Calculated properties

Within HISS, BaNi2Si2O7 (I4/mmm) (remark: not the ground state) is found to have a total magnetic moment per atom of 0.33 Bohr magnetons per atom.
Within HSE06 hybrid DFT, Mn2CoZn (P4mm) (at 5 GPa) (remark: doubtful: it relaxed to a cell whose proportions differ from the given one's by over 8%) is found to have a total magnetic moment per atom of 2.48 Bohr magnetons per atom.
Within r²SCAN+SOC, Mn8N (Fm-3m) is found to have a total magnetic moment per atom of 3.21 Bohr magnetons per atom.
Co2PtTi (P4/mmm) ((001) in-plane biaxial strain of -2.25%, no out-of-plane cell relaxation) was studied in mBEEF (remark: doubtful), where its total magnetic moment per atom equals 0.48 Bohr magnetons per atom.
AgCoIr (I4mm) (cell parameters taken from CoNiAg) was studied in GGA-PBEsol, where its total magnetic moment per atom equals 0.38 Bohr magnetons per atom.
BaGd2O3 (P-3m1) was studied in GGA-PBEsol (remark: not the ground state), where its total magnetic moment per atom equals 2.28 Bohr magnetons per atom.
Within mBEEF, CoPd2Pt2 (I4mm) is found to have a total magnetic moment per atom of 0.63 Bohr magnetons per atom.
Within HSEsol, hexagonal MnCoGe (P63/mmc) (+2.4% biaxial strain in the (10-10) plane) is found to have a total magnetic moment per atom of 1.56 Bohr magnetons per atom. Experiment gives unstrained MnCoGe (P63/mmc) a net moment of 0.927 μB/atom.